Simulation summary

Calculations on MgCdSTe (R3m) (-1% isotropic strain within the (11-20) plane) with DFT (PBE) yield an E<sub>strained</sub> − E<sub>unstrained</sub> of 1.458 meV per atom and an average in-plane normal stress (+ tensile, − compressive) of -0.717 GPa. Calculations on zinc sulfide (F-43m) (in the unit cell of ZnSe) with GW (G0W0 from PBEsol) yield a calculated direct band gap of 2.565 eV. In experiments on unstrained ZnS (zinc blende, F-43m), the band gap is 3.68 eV (direct, bulk). With rSCAN, we obtain for B1 titanium carbide a volume of 10.1 Å^3/atom. In the lab, it shows a volume of 10.13 Å³/atom (diffraction). Calculations on Zn<sub>3</sub>SSe<sub>2</sub> (I-4m2) (-2% strain applied along the [001] axis) with PBE0@PBE yield a calculated bandgap energy of 3.33 eV. Calculations on MnCoP (Pnma) (-2.25% isotropic strain within the (001) plane) with DFT (PBE) yield a volume of 10.9 Å^3/atom. Experiment gives unstrained MnCoP (Pnma) a volume of 11.68 Å³/atom (diffraction). Calculations on PtGeSb<sub>2</sub>Te<sub>5</sub> (P3m1) (+1.5% isotropic strain within the (0001) plane) with r²SCAN+rVV10 yield a density of states within about 0.2 eV of the Fermi energy of 0.719 states/eV per atom. Calculations on Sn<sub>4</sub>Se<sub>5</sub>S<sub>3</sub> (Cm) (+1% isotropic strain within the (010) plane) with DFT (PBEsol) yield an E<sub>strained</sub> − E<sub>unstrained</sub> of 1.179 meV per atom and an average in-plane normal stress (+ tensile, − compressive) of 0.775 GPa. With DFT (PBEsol), we obtain for cadmium metastannate (R32) (-1.5% isotropic strain within the (0001) plane) a lattice parameter a of 5.483 Å, a lattice parameter c of 14.62 Å, a theoretical density of 7.306 g cm⁻³, a mean nearest-neighbor separation of 2.100 Å, a smallest first-neighbour distance of cadmium of 2.171 Å and a longest Cd bond length in the first coordination shell of 2.433 Å. In experiments on unstrained CdSnO3 (perovskite type, Pnma), the density is 7.615 g/cm³ (X-ray cell volume).